Compound, Symmetry, Case, Method, Remark, Result, expt.
VHf3O8, "R-3m, #166", -, DFT-r2SCAN, -, mean atomic volume 10.2 Å^3/atom, -
Al3Ru4Mo, "P4/mmm, #123", -, OFR2, -, formation energy from the elements -0.56 eV/atom, -
carbon diselenide, "P-3m1, #164", -, r²SCAN+rVV10, -, calculated bandgap energy 0.00 eV, -
Zn6Au8TiHf, "Cmmm, #65", +2.4% uniaxial strain along [100], mBEEF, -, calculated bandgap energy 0.00 eV, -
CBr2Se4, "Pna21, #33", -, DFT-r2SCAN, doubtful: it includes the strain energy of another functional's geometry, formation energy from the elements 0.07 eV/atom, -
CuS2C2O6H6, "P-1, #2", -, rev-vdW-DF2, -, maximum site-projected spin moment 0.645 μB, -
Sc2MgSiO6, "P-6m2, #187", -, SevenNet-0 (machine-learned potential), -, formation energy from the elements -2.97 eV/atom, -
Ru4IrCoSi2, P-4m2, -, DFT-r2SCAN, -, formation energy from the elements -0.03 eV/atom, -
Ba3OS2, "P-3m1, #164", P3m1 order with 33% unlike pairs, RPA@r²SCAN, -, "E_rel (reference: P-3m1 ordering, 33% unlike pairs) -2.026 meV atom⁻¹", -
SnFe3, "P63/mmc, #194", +0.5% biaxial strain in the (10-10) plane, DFT-r2SCAN, -, total magnetic moment per atom 1.99 Bohr magnetons per atom, "unstrained SnFe3 (P63/mmc): saturation moment per atom 1.7 μB (single crystal, 2 K, SQUID magnetometry)"
CuNi2Pd4Co, "P4mm, #99", -1% biaxial strain in the (001) plane, DFT-r2SCAN, -, mean atomic volume 13.0 Å^3/atom, -
Li4Ba2SrCaBi4, C2/m, -, DFT-r2SCAN, -, mean atomic volume 30.4 Å^3/atom, -
silver tantalate, "Pm-3m, #221", on the lattice of KTaO3, DFT (LDA), -, electron band mass 0.33 m_e, -
KZnSbBr2Cl4, C2, -, DFT-PBEsol, without LO-TO splitting, highest Γ-point phonon frequency 234 cm^-1, -
Hg4Mg4S7Se, "P3m1, #156", -, GLLB-SC, -, electron band mass 0.16 m_e, -
Cu6AgNi, "P2/m, #10", -, DFT-r2SCAN, -, average DOS within approximately ±0.2 eV of the Fermi level 0.350 states/eV per atom, -
MgGaFe6, "P4/mmm, #123", -, DFT-PBEsol, without LO-TO splitting, highest Γ-point phonon frequency 372 cm^-1, -
UCdO4, R-3m, +4.5% biaxial strain in the (0001) plane, r²SCAN+SOC, doubtful, electron band mass 5.93 m_e, -
Sr3Ga3Ge2TaO14, "P321, #150", +2% biaxial strain in the (0001) plane, DFT-HSE06, doubtful, hole effective mass (harmonic mean over directions) 2.990 m_e, -
KFr3BrCl3, "Amm2, #38", -, PET-MAD-S 1.6 (machine-learned potential), -, mean atomic volume 43.3 Å^3/atom, -
SrBaO2, "P-6m2, #187", -2% uniaxial strain along [11-20], DFT-PBEsol, -, min. optical phonon freq. at Γ (imag. as negative) 99.01 cm^-1; one-third of the trace of the high-frequency dielectric tensor 4.385; isotropically averaged refractive index n(λ → ∞) 2.094, -
Bi4InSe7, "P-3m1, #164", "+2% biaxial strain in the (0001) plane, other dimensions held", rVV10, -, E_strain 6.652 meV atom⁻¹; average in-plane stress (σ_xx + σ_yy)/2 (tensile > 0) 1.802 GPa, -
Rh4Ru, R-3m, -, BEEF-vdW, doubtful: it includes the strain energy of another functional's geometry, formation energy from the elements 0.04 eV/atom, -
Ba2Sc2Sn2O, I4/mmm, -, MACE-MPA-0 (machine-learned potential), -, "c44 23.37 GPa; polycrystalline Poisson's ratio ν (Hill average) 0.248; speed of sound (longitudinal, polycrystalline) 3.709 km s⁻¹; polycrystalline transverse sound velocity 2.146 km s⁻¹; elastic-constant Debye temperature T_D 235.1 K", -
Zr6NiBi2, P-62m, -, DFT-r2SCAN, -, theoretical density 8.522 g/cm3; ⟨d_NN⟩ 2.860 Å; a-axis length 7.874 Å; cell parameter along the c axis 3.716 Å; mean first-shell distance at the Zr site 2.766 Å, "a = 7.827, c = 3.721 Å (polycrystal, powder XRD)"
CoBa2O2Cl2, "I4/mmm, #139", -, r²SCAN+rVV10, -, total magnetic moment per atom 0.41 Bohr magnetons per atom, -
Cu2Co, "P21/m, #11", -, DFT-PBEsol, not the ground state, theoretical density 9.389 g/cm3; ⟨d_NN⟩ 2.441 Å; a-axis length 3.585 Å; length of lattice vector b 3.520 Å; cell parameter along the c axis 5.514 Å; β (conventional cell) 109.0 degrees, -
akimotoite (magnesium metasilicate), "R-3, #148", -3% biaxial strain in the (11-20) plane, DFT-PBEsol, -, optical transition energy (median) 13.26 eV; E_strain 22.57 meV atom⁻¹; average in-plane stress (σ_xx + σ_yy)/2 (tensile > 0) -13.89 GPa, -
Al5GaP4Sb2, "Cm, #8", -, DFT (LDA), doubtful, electron band mass 0.34 m_e, -
C16H11IO, "P1, #1", -, HSE06+D3, -, calculated smallest valence-to-conduction band gap at the same k-point 3.032 eV, -
Zn2IrSc3, "I4/mmm, #139", +2% biaxial strain in the (001) plane, DFT-r2SCAN, -, perpendicular strain ε_⊥ along the (001) normal -1.865 %, -
Pt2Co, "I4/mmm, #139", -, MACE-MPA-0 (machine-learned potential), -, formation energy from the elements -0.10 eV/atom, -